First-principles data

HgTlCl3 in Pnma | r2SCAN+rVV10 | V/N 26.8 Å³/atom
ScSnMoO6 in P42nm | r2SCAN+U | V/N 11.8 Å³/atom
Ir3RuO8 in Immm | r²SCAN | V/N 10.6 Å³/atom
MnSb2F12 in P-1 | r2SCAN+U+rVV10 | V/N 13.3 Å³/atom; vs lab value: volume = 14.37 Å³/atom (diffraction)
CoRb2Se2 in Ibam | r2SCAN+rVV10 | V/N 30.9 Å³/atom
Fe2Fr3Cl9 in P6_3/mmc | r2SCAN+U+rVV10 | V/N 29.5 Å³/atom
HgAg2SiSe2S2 in C2 | r²SCAN | V/N 23.9 Å³/atom
Ru3Ca2O8 in C2/m | r²SCAN | V/N 12.8 Å³/atom